Computed values

## trigonal SbGaN2 in P3m1, #156
PBEsol results
remark: doubtful: the gap is so narrow that the bands may be crossed or inverted
theoretical energy band gap: 0.03 eV

## ZnO in F-43m, -4.5% biaxial strain in the (110) plane, other dimensions held
PBEsol results
theoretical energy band gap: 0.67 eV
measured: unstrained ZnO (zinc blende, F-43m): band gap 3.27 eV

## orthorhombic LiInS2 in Pna21, #33, sheared by +2.25% between the [100] and [010] axes
MACE-MPA-0 (machine-learned potential) results
minimum optical phonon frequency ω_min at the Γ point (imaginary modes negative): 55.30 cm⁻¹

## vacancy-ordered double perovskite Rb2PdCl6
SevenNet-0+D3(BJ) (machine-learned potential) results
mean atomic volume: 26.8 Å³/atom
measured: volume 27.69 Å³/atom (diffraction)

## rhombohedral KNaI2 in R-3m, #166, +3% biaxial (0001) strain at constant perpendicular cell length
RPBE results
E(ε) − E(0): 5.111 meV/atom
direction-averaged in-plane stress σ_ip (positive for tension): 0.604 GPa

## beta-MnO2 in P42/mnm, #136, sheared by +6.75% between the [100] and [001] axes
SevenNet-l3i5 (machine-learned potential) results
E(ε) − E(0): 12.48 meV/atom
shear stress σ_s: 6.161 GPa

## monoclinic In5GaAsP2Sb3 in Pm, #6, sheared by +1.8% between the [010] and [001] axes
MACE-MPA-0+D3(BJ) (machine-learned potential) results
E(ε) − E(0): 0.537 meV/atom
shear stress σ_s: 0.322 GPa

## cubic KTaO3, under biaxial strain of -2.4% in the (001) plane
PET-OMat-S (machine-learned potential) results
mean atomic volume: 12.6 Å³/atom
measured: unstrained KTaO3 (Pm-3m): volume 12.69 Å³/atom (298 K, diffraction)

## Au9In2Sn in P-3m1
RPBE results
density of electronic states g(E) within roughly 0.4 eV on either side of the Fermi level: 0.325 states/eV per atom

## rock-salt ScS in Fm-3m, +2% biaxial strain in the (001) plane, other dimensions held
LDA results
theoretical energy band gap: 0.00 eV
measured: unstrained ScS (Fm-3m): band gap 0 eV (a metal, no gap)

## monoclinic Nb2W2Se7Te in Cm, #8
PBE+D3(BJ) results
cell parameter a: 26.09 Å
b-axis length: 3.382 Å
unit cell dimension c: 5.854 Å
crystal density: 8.141 g/cm³
⟨d_NN⟩: 2.563 Å
cell angle beta (conventional cell): 102.9 deg

## cubic perovskite SrCrO3 in Pm-3m
PBEsol results
bulk elastic modulus: 193 GPa
measured: bulk modulus 178 GPa (perovskite, 298 K, high-pressure x-ray diffraction)

## trigonal Zn3S2Te in P3m1, #156
LDA results
mean atomic volume: 21.1 Å³/atom

## AgBiPCl, sheet
LDA results
remark: without LO-TO splitting
maximum zone-center phonon frequency (no LO-TO splitting): 312 cm⁻¹

## tetragonal rutile SnO2, uniaxial strain ε = +1.6% along [001]
MACE-MPA-0 (machine-learned potential) results
minimum optical phonon frequency ω_min at the Γ point (imaginary modes negative): 114.7 cm⁻¹

## rhombohedral Sr2SeSO2 in R3m, #160
HSE06@PBE results
theoretical energy band gap: 1.69 eV

## tetragonal Zr3GeO8 in I-42m, #121, +2.4% biaxial (001) strain at constant perpendicular cell length
HSE06@PBE results
theoretical energy band gap: 5.86 eV

## NaLiAs2Se4 in Cm, -1% uniaxial strain along [010]
LDA results
remark: doubtful
electron band mass: 0.09 m₀

## InGaSe2 in P63mc
LDA results
mean atomic volume: 25.6 Å³/atom

## monoclinic LiFeP2O7 in P21, #4, uniaxial strain ε = -2% along [001]
PBE results
remark: not the ground state
largest atomic spin magnetic moment: 4.079 Bohr magnetons
E(ε) − E(0): 1.604 meV/atom
uniaxial stress (+ tensile, − compressive): -1.941 GPa
measured: unstrained LiFeP2O7 (P21): ordered moment 4.6 μB (for Fe, at 1.5 K)

## tetragonal SnHgS2 in P4mm, #99
rev-vdW-DF2 results
heat of formation: -0.18 eV atom⁻¹

## BaMn2Sb2 in I4/mmm, on the lattice of BaMn2As2
PBEsol results
density of electronic states g(E) within roughly 0.2 eV on either side of the Fermi level: 0.438 states/eV per atom
largest atomic spin magnetic moment: 2.950 Bohr magnetons
measured: unstrained BaMn2Sb2 (tetragonal ThCr2Si2-type, I4/mmm): ordered moment 3.83 μB (single crystal, for Mn, 6 K, single-crystal neutron diffraction)

## Pt3Pd4NiSi8 in Pm, -1.5% uniaxial strain along [100]
LDA results
distance from Pt to its farthest first-shell neighbor: 2.894 Å
average transverse strain: 0.526 %

## monoclinic InGa3Al2N6 in Cm, #8, +3% biaxial (001) strain at constant perpendicular cell length
LDA results
electron band mass: 0.19 m₀